DFT results

ScZrZn2 (space group Fm-3m) | MACE-MPA-0 (machine-learned potential) (remark: without LO-TO splitting) | top optical phonon: 208 cm⁻¹
Ni6In5Sn (space group R32), +0.75% shear strain between [0001] and [1-100] | PET-OMAD-S (machine-learned potential) (remark: without LO-TO splitting) | top optical phonon: 232 cm⁻¹
CdAlSbSe (space group R3m), -3% (0001) biaxial strain, out-of-plane dimension fixed | optB88-vdW (remark: without LO-TO splitting) | top optical phonon: 349 cm⁻¹
MgGa4O7 (space group C2/c), 6 GPa | r²SCAN (remark: without LO-TO splitting) | top optical phonon: 827 cm⁻¹
In4PAs2Sb (space group I-4) | r²SCAN (remark: without LO-TO splitting) | top optical phonon: 294 cm⁻¹
Cu5Bi (space group C2/m) | PBEsol (remark: without LO-TO splitting) | top optical phonon: 217 cm⁻¹
Ba6InGaO10 (space group I-42m) | CHGNet 0.3.0 (machine-learned potential) (remark: without LO-TO splitting) | top optical phonon: 545 cm⁻¹
La2IrNi2 (space group Immm) | PET-OMat-S (machine-learned potential) (remark: without LO-TO splitting) | top optical phonon: 215 cm⁻¹
Ni3Ge (space group P6_3/mmc), -2.4% [1-100] uniaxial strain | PET-OMat-S (machine-learned potential) (remark: without LO-TO splitting) | top optical phonon: 302 cm⁻¹
CaGa2Si2 (space group P-3m1) | PBEsol (remark: without LO-TO splitting) | top optical phonon: 324 cm⁻¹
CeOHI (space group R-3m) | rVV10 (remark: without LO-TO splitting) | top optical phonon: 1073 cm⁻¹
NaAlMo2O8 (space group P-3m1) | PET-MAD-S 1.6 (machine-learned potential) (remark: without LO-TO splitting) | top optical phonon: 982 cm⁻¹
GeO2 (space group Pnma) | HSE06 (remark: without LO-TO splitting) | top optical phonon: 858 cm⁻¹ [lab value: GeO2 (rutile-type, P42/mnm): highest zone-centre phonon = 873 cm⁻¹ (300 K, micro-Raman spectroscopy)]
ScZr2N3 (space group P-3m1), on the lattice of YZr2N3 | PBEsol (remark: without LO-TO splitting) | top optical phonon: 475 cm⁻¹
chalcopyrite zinc silicon nitride, +2% (110) biaxial strain, out-of-plane dimension fixed | HSE06 (remark: without LO-TO splitting) | top optical phonon: 867 cm⁻¹
SrGa4O7 (space group C2/c), +1.6% uniaxial strain along [001], other dimensions held | PBEsol (remark: without LO-TO splitting) | top optical phonon: 793 cm⁻¹
Ga3AsS2 (space group Immm) | r²SCAN (remark: without LO-TO splitting) | top optical phonon: 239 cm⁻¹
ZnIn2TiO6 (space group R3), uniaxial [0001] strain of -4.5%, laterally clamped | PBEsol (remark: without LO-TO splitting) | top optical phonon: 684 cm⁻¹
ScGeSbTe4 (space group R3m), +3% (0001) biaxial strain, out-of-plane dimension fixed | r2SCAN+rVV10 (remark: without LO-TO splitting) | top optical phonon: 227 cm⁻¹
CaZn3Te4 (space group Pm) | r²SCAN (remark: without LO-TO splitting) | top optical phonon: 227 cm⁻¹
Al4N3Sb (space group Pmm2), lattice fixed to that of Al4N3As | PBEsol (remark: without LO-TO splitting) | top optical phonon: 722 cm⁻¹
CuAu2AsS4 (space group I-42m) | r²SCAN (remark: without LO-TO splitting) | top optical phonon: 310 cm⁻¹
NbV3Ni8 (space group Immm), under biaxial strain of +1% in the (001) plane | r²SCAN (remark: without LO-TO splitting) | top optical phonon: 285 cm⁻¹
RhSn2 (space group Fm-3m) | r²SCAN (remark: without LO-TO splitting) | top optical phonon: 161 cm⁻¹